First-principles data

compound, symmetry, case, experimental value, functional, remark, result
(11-20)-oriented Al₂GaAs₃ surface, P3m1, slab thickness = 6.0 Å, -, PBE0@PBE, -, calculated smallest direct gap 1.787 eV
InSbTe₃, R3m, "freestanding sheet, 1-layer-thick film", -, optB88-vdW, doubtful, ionization potential 5.03 eV
LaBiAl2O6, I-42m, "neutral La-on-Bi antisite, 40-atom cell", -, HSE06@PBE, -, calculated widest gap near the Fermi level 4.619 eV; calculated gap between filled and empty levels 4.619 eV
(10-10)-oriented hcp aluminum surface, P6₃/mmc, slab thickness = 9.9 Å, "Al (phase not stated): work function = 4.28 eV (electrode, literature value used for barrier calculation)", PBEsol, -, work function 4.34 eV
(100)-oriented NaCuSe surface, P4/nmm, slab thickness = 10.1 Å, -, r²SCAN, -, mean distance to the nearest neighbour 2.567 Å; distance between the film's outermost nuclei 8.336 Å; shortest distance between two atoms 2.386 Å
bcc Fe, Im-3m, "Nb substituting for Fe, 1 in 32", -, LAK, doubtful: it includes the strain energy of another functional's geometry, substitution energy 0.47 eV
HfPtS4, P2/m, "sheet, 2 layers", -, LDA, "doubtful: the cells may differ in a second way, such as a distortion that only some of them made, so their differences needn't come from the stated change", electron affinity 5.45 eV
ordered CdTe₀.₇₅Se₀.₂₅, P-43m, -, -, PBE0, -, calculated band gap 1.92 eV
Sn3PbS2Se2, -, sheet, -, WC, doubtful: it includes the strain energy of another functional's geometry, energy of mixing from Sn2SSe and Pb2SSe as such sheets 6.701 meV/atom
TiIrO₄, Cmmm, -, -, SevenNet-l3i5 (machine-learned potential), -, energy of formation -1.86 eV per atom
TaWS4, Cm, -, -, PBE+D3(BJ), -, mean spacing of the layers 5.912 Å
(010)-oriented GeSiN₂O surface, Cm, slab thickness = 7.5 Å, -, PET-OMAD-S (machine-learned potential), -, surface energy 1.94 J/m²
InBNSb, P3m1, "Si substituting for B (Si(B)), 1 of 9 replaced", -, SevenNet-l3i5 (machine-learned potential), -, substitution energy -0.13 eV
Na₂ReI₆, R-3, "freestanding sheet, 1-layer-thick film", -, PBE0@PBE, -, ionization potential 7.35 eV
boron nitride (BN), P-6m2, "freestanding sheet, layer count 2", -, PBE, -, hole mass (harmonic mean over directions) 1.131 m_e
(010)-oriented Sc₂Nb₂AuAg surface, Cm, slab thickness = 4.5 Å, -, r²SCAN, -, work function 3.60 eV
Sc2Au2SnGe, P-4m2, -, -, r²SCAN, -, density 8.744 g/cm³; mean distance to the nearest neighbour 2.740 Å; mean distance from Sn to its 4 nearest neighbours 2.786 Å; mean distance from Ge to its 4 nearest neighbours 2.717 Å
(11-20)-oriented NaMoO₂ surface, R-3m, slab thickness = 7.1 Å, -, PBEsol, -, density of states within about 0.2 eV of the Fermi level 0.248 states/eV per atom
(110)-oriented L10 CoNi surface, P4/mmm, slab thickness = 5.1 Å, -, PBEsol, doubtful, spin polarisation near the Fermi level -77.57 %
Nb3Ag, P2/m, "neutral Ag vacancy, 32-atom cell, Nb-rich", -, r2SCAN+D3(BJ), -, defect formation energy 2.54 eV
AuI, P42/ncm, "sheet, 3 layers", -, LDA, -, electron affinity 3.63 eV
manganese disulfide (MnS₂), P-1, "freestanding sheet, layer count 2", -, PBE+D3(BJ), doubtful, electron affinity 5.11 eV
ordered W₀.₅Mo₀.₅Si₂, C2/m, -, -, PET-OMAD-S (machine-learned potential), -, shear modulus (Hill average) 163.2 GPa; Young's modulus (Hill average) 388.0 GPa; Poisson's ratio (Hill average) 0.189; longitudinal speed of sound in a polycrystal 7.227 km/s; transverse speed of sound in a polycrystal 4.476 km/s; elastic Debye temperature 619.8 K
Cd8Zn3HgS2Se10, P1, -, -, PBE, -, volume 27.5 Å³ per atom
CoNiGeSi, P2₁/m, -, -, PET-OMat-S (machine-learned potential), -, volume 12.8 Å³ per atom
PbSnSeS, -, sheet, -, PW91, doubtful, electron affinity 2.79 eV
(11-20)-oriented ordered Sn₀.₂₅Ge₀.₇₅ surface, R3m, H-capped slab of thickness 8.3 Å, -, r2SCAN+rVV10, -, electron affinity 3.58 eV
rock-salt MnO, Fm-3m, "(001) surface, 13.0 Å film", -, PBEsol, not the ground state, mean distance to the nearest neighbour 2.171 Å; distance between the film's outermost nuclei 11.08 Å; shortest distance between two atoms 2.171 Å
(100)-oriented CoAuAs₂S₂ surface, P2₁, slab thickness = 5.9 Å, -, PBEsol, -, ionization potential 4.64 eV
NiH, Fm-3m, -, -, PBEsol, -, volume 6.2 Å³ per atom
Mg₂GeO₂Se₂, Cm, -, -, PBEsol, -, energy of formation -1.46 eV per atom
alpha-quartz silica, P3₂21, -, "SiO2 (P42/mnm): optical gap = 8.75 eV (single crystal, 290 K, optical absorption threshold)", AM05, -, calculated smallest direct gap 6.072 eV